Computed values

| formula | symmetry | system | theory | remark | result | experiment |
|---|---|---|---|---|---|---|
| CsRb2KH4 | Cmmm | - | BEEF-vdW | - | cell volume per atom 28.8 Å3/atom | - |
| Ti6PdAu | Pm-3 | - | MS2 | - | cell volume per atom 16.0 Å3/atom | - |
| CuInSb | P3m1 | - | HSEsol+SOC | - | average DOS within approximately ±0.2 eV of the Fermi level 0.357 states/eV per atom; mean Fermi velocity ⟨v_F⟩ 11.79 10⁵ m/s | - |
| K2LuAlO4 | P2/m | - | MVS | - | directional harmonic mean hole mass ⟨1/m_h*⟩⁻¹ 1.418 mₑ | - |
| β-cristobalite-type germanium oxide | I-42d | ε_biax = +1% in the (001) plane | DFT (PBEsol) | - | cell volume per atom 16.3 Å3/atom | unstrained GeO2 (P42/mnm): volume = 9.21 Å³/atom (diffraction) |
| SnCl4 (stannic chloride) | C2/c | at 3 GPa | HSE06+D3(BJ) | without LO-TO splitting | highest optical phonon frequency at Γ 419 cm-1 | - |
| TiMoSi2C4 | P3m1 | at 4 GPa | DFT (PBEsol) | without LO-TO splitting | highest optical phonon frequency at Γ 778 cm-1 | - |
| Ba2CoAuN | P4/mmm | - | WC | - | average DOS within approximately ±0.2 eV of the Fermi level 0.479 states/eV per atom | - |